Simulation summary

Calculations on WAs in P4/nmm with r2SCAN-L yield a formation energy from the elements of 0.20 eV/atom.
With PBEsol, we obtain for CsPo in P63/mmc a computed band gap of 0.00 eV.
With PBEsol, we obtain for SnInAu6 in Cmmm, orthorhombic (+2.25% shear deformation between [100] and [010]) a computed band gap of 0.00 eV.
Calculations on MoWB4 in R-3m (R-3m order with 14% unlike pairs) with r2SCAN yield a computed band gap of 0.00 eV.
As measured, CdSe (P63mc) has a volume of 28.05 Å³/atom (diffraction). With PBEsol, we obtain for zinc-blende CdSe in F-43m an atomic volume of 28.0 Å^3/atom.
With MGGAC, we obtain for Be2Hg3Se2Te3 in R3m a me* of 0.13 m_e.
Calculations on C22H18Cl2N2Pd in P-1, triclinic (under an applied pressure of 6 GPa) with SevenNet-l3i5+D3(BJ) (machine-learned potential) yield a frequency of the lowest Γ-point optical mode (negative values denote imaginary frequencies) of 82.72 cm-1.
Measurements on PdTe2 (P-3m1) find a volume of 23.90 Å³/atom (113 K, diffraction). With PET-OMat-S (machine-learned potential), we obtain for merenskyite (palladium ditelluride) an atomic volume of 25.4 Å^3/atom.
Calculations on TaPt2Te6 in C2/m, monoclinic with r2SCAN+rVV10 yield an average of the 6 shortest interatomic distances from the Pt site of 2.712 Å.
Calculations on MnLa2O4 in I4/mmm, tetragonal with MACE-MPA-0 (machine-learned potential) yield a bulk modulus B of 111 GPa.
With r2SCAN, we obtain for HfTe in P-6m2, hexagonal a lattice parameter along the a axis of 3.750 Å, a c-axis length of 3.850 Å, a calculated density of 10.84 g cm⁻³ and an avg. NN distance rNN of 2.897 Å.
With LDA, we obtain for C6H4BrNO in P21/c, monoclinic (under an applied pressure of 4 GPa) a computed direct band gap of 2.275 eV.
Measurements on TaO2 (I41/a) find a volume of 11.31 Å³/atom (diffraction). With rVV10, we obtain for tantalum dioxide in P-3m1, trigonal an atomic volume of 12.8 Å^3/atom.
When MoP2 (orthorhombic Cmc21) is measured, the band gap is 0 eV (metallic, no gap). Calculations on MoP2 in Pa-3 with HSE06 yield a computed band gap of 0.00 eV.
With r2SCAN, we obtain for Sr4Ir4Ga2SiGe in I4mm (-1.2% uniaxial strain along [100]) a c-axis length of 15.43 Å, a calculated density of 8.090 g cm⁻³, an avg. NN distance rNN of 2.684 Å, a minimum distance from Si to its nearest neighbors of 2.384 Å, a longest Si–neighbour distance in the first coordination sphere of 2.384 Å and an average transverse strain of 0.443 %.
Calculations on CeAuOS in Cmme with PBEsol yield a net magnetization of 0.22 μB/atom.
Calculations on CrOF2 in P4/mmm, tetragonal with PBEsol (remark: not the ground state; doubtful: two programs disagree under PBEsol) yield a single-crystal elastic constant C33 of 548.8 GPa.
Calculations on KHCl2 in P21/m, monoclinic with r2SCAN+rVV10 yield a me* of 0.46 m_e.
With HSE06+D3(BJ), we obtain for TaMoS4 in Pmmn, orthorhombic a DOS near EF (about ±0.4 eV) of 0.297 states/eV per atom.
With PBEsol, we obtain for Ag2SbAlSe4 in Ama2, orthorhombic a formation energy from the elements of -0.25 eV/atom.
With r2SCAN, we obtain for In2AuCuPd6 in P-1, triclinic (biaxially strained by +1.6% in the (001) plane) a longest Cu–neighbour distance in the first coordination sphere of 3.081 Å and a (001) out-of-plane strain of -1.403 %.
Calculations on Mo3V2Ta in I4/mmm, tetragonal (cell parameters taken from TaNb2Mo3) with r2SCAN yield an avg. NN distance rNN of 2.776 Å and an average of the 8 shortest interatomic distances from the V site of 2.780 Å.
Calculations on Bi2SnHg in Pm-3m, cubic with v2-sregTM yield a DOS near EF (about ±0.4 eV) of 0.541 states/eV per atom.
Calculations on Sn3HfS6Se2 in P3m1, trigonal with rev-vdW-DF2 yield a median optical transition energy of 4.267 eV.
With PBEsol, we obtain for ZnBeSe2 in Cm, monoclinic (remark: doubtful: it relaxed to a cell whose proportions differ from the given one's by over 8%) an atomic volume of 19.6 Å^3/atom.
Calculations on GaNb4C3 in P63/mmc, hexagonal (biaxially strained by +1.6% in the (0001) plane) with PBEsol yield a DOS near EF (about ±0.4 eV) of 0.308 states/eV per atom, an energy difference ΔE with respect to the unstrained lattice of 8.739 meV per atom and an avg. in-plane stress (+ = tension) of 7.130 GPa.
With LDA, we obtain for CoRhSr2Si2 in P-4m2, tetragonal (biaxially strained by +1.2% in the (001) plane) a computed band gap of 0.00 eV.
Calculations on Sc3NiGa3Ge2 in P-62m with HSE12s yield a DOS near EF (about ±0.2 eV) of 0.398 states/eV per atom.
With OFR2, we obtain for Al4NiCo5Ti2 in I4/mmm, tetragonal (under uniaxial strain of +1.5% in the [001] direction) a DOS near EF (about ±0.4 eV) of 0.706 states/eV per atom.
With r2SCAN, we obtain for oxygen in C2/m, monoclinic (under an applied pressure of 6 GPa) a me* of 1.17 m_e.
Calculations on CuRh5Mn2 in I4/mmm, tetragonal (under an applied pressure of 8 GPa) with PBEsol (remark: not the ground state) yield a net magnetization of 0.00 μB/atom.
Calculations on SrNaSb in P63/mmc, hexagonal (under uniaxial strain of +1% in the [1-100] direction, other dimensions fixed) with LDA yield an energy difference ΔE with respect to the unstrained lattice of 0.479 meV per atom and a uniaxial tensile stress (negative in compression) of 0.499 GPa.